DFT results

We ran r2SCAN+rVV10 on a free-standing 2D crystal of MoTe2 and found that its IP is 5.10 eV.

When Zr_{i}^0 in ordered Hf0.5Zr0.5O2 (P-4m2, #115) (24 atoms/cell) is calculated with DFT (PBEsol), the maximum host-atom displacement is 0.209 Å.

We ran HSE06@PBE on a (010) slab of HfPbS3 (Pnma, #62) (t_film = 5.7 Å) and found that its IP is 6.39 eV.

We ran DFT-LDA on Ca2O6SnTi (R3, #146) (remark: doubtful: it includes the strain energy of another functional's geometry) and found that its mixing energy relative to CaTiO3 and CaSnO3 in the R-3 structure is 27.11 meV per atom.

We ran DFT (r2SCAN) on Sc3Al2N5 (C2/m) and found that its calculated energy gap is 0.88 eV.

We ran WC on F_{O} in Cs3CuO (P63/mmc, #194) (1-in-6 replacement) and found that its calculated largest gap near E_F is 1.528 eV and its calculated HOMO-LUMO gap is 0.000 eV.

When N_{O} in OZn (Imm2, #44) (25% N doping, -4.5% biaxial strain in the (110) plane) is calculated with hybrid DFT (HSE06), the calculated largest gap near E_F is 0.629 eV, the calculated HOMO-LUMO gap is 0.084 eV and the largest on-site spin moment is 0.451 μB. In experiments on undoped OZn (P63mc), the band gap is 3.3 eV (298 K).

We ran PBEsol0 on ordered ZnS0.8Se0.2 (R3m, #160) and found that its calculated largest gap near E_F is 3.397 eV and its calculated HOMO-LUMO gap is 3.397 eV.

When a neutral Ta-on-Ti antisite in TiTaC2 (R-3m) (28-atom cell, from the pure elements) is calculated with PET-OMat-S (machine-learned potential), the formation energy is 0.55 eV.

When a sheet of W2Mo2Se6TeS is calculated with DFT (r2SCAN) (remark: doubtful: it includes the strain energy of another functional's geometry), the E_f is -0.63 eV atom⁻¹.

When InLa2Ni2 (P4/mbm, #127) is calculated with DFT (PBEsol), the calculated energy gap is 0.00 eV. Experiment gives it a band gap of 0 eV (tetragonal Mo2FeB2 type, metallic, no gap).

We ran PBE+D3(BJ) on ordered Be5Zn0.5Cd0.5O6 (P1, #1) and found that its mixing energy relative to Be5ZnO6 and Be5CdO6 in the Cm structure is 7.086 meV per atom.

We ran hybrid DFT (HSE06) on a (10-10) slab of SeSn3Te2 (P-3m1, #164) (t_film = 11.3 Å) (remark: doubtful: the step to a band edge, which was taken from another method's bands, may not hold here) and found that its IP is 4.53 eV.

When Sb substituting for Ge (site 1 of 2) in HfTiGe2O8 (I-4m2) (1 in 4) is calculated with DFT (PBE), the a-axis lattice constant is 6.553 Å, the unit cell dimension c is 6.665 Å, the average bond length at the dopant site (4 nearest neighbors) is 2.004 Å and the volume change per atom is 5.624 %.

When the (100) surface of Pt2GeSi (Pmn21) (5.4 Å film) is calculated with DFT (PBE), the workfunction is 4.66 eV.

We ran DFT (PBEsol) on a (11-20) surface slab of LaSr (roughly 8 angstroms thick) and found that its mean density of states in a window of roughly ±0.2 eV centred on E_F is 1.856 states/eV per atom.

When a (10-10) slab of ordered Mg0.5Zn0.5Se (P63mc, #186) (t_film = 3.5 Å) is calculated with hybrid DFT (HSE06), the IP is 6.58 eV.

We ran DFT (PBEsol) on As_{Si} (next to 1 Pd and 5 Pt) in Ge2PdPt3Si2 (Pm, #6) (25% As-doped) and found that its mean density of states in a window of roughly ±0.4 eV centred on E_F is 0.297 states/eV per atom.

When ordered SrHf0.5Ti0.5O3 (Fm-3m, #225) is calculated with DFT (PBE), the static ε_r is 151.7. In the lab, SrHf0.5Ti0.5O3 (alloy) shows a static permittivity of 62.8 (epitaxial film, grown at 750 °C).

When ilmenite MgO3Sn is calculated with DFT (PBEsol), the a-axis lattice constant is 5.279 Å and the unit cell dimension c is 14.10 Å. Measurements on it find a = 5.25, c = 14.09 Å (ilmenite, X-ray diffraction).

We ran DFT (r2SCAN) on a (110) slab of half-Heusler LuNiSb (t_film = 6.6 Å) (remark: doubtful: it includes the strain energy of another functional's geometry) and found that its γ_surf is 1.46 J/m².

When AuCa6Mg (C2/m, #12) is calculated with PET-OMAD-S (machine-learned potential), the E_f is -0.16 eV atom⁻¹.

When a (10-10) slab of AlN (t_film = 13.5 Å) is calculated with DFT (PBEsol), the calculated minimum direct band gap is 2.802 eV. In experiments on bulk AlN (2H, P63mc), the band gap is 6.2 eV (300 K).

When MgZn2Te3 (Imm2) is calculated with DFT (r2SCAN), the calculated energy gap is 2.12 eV.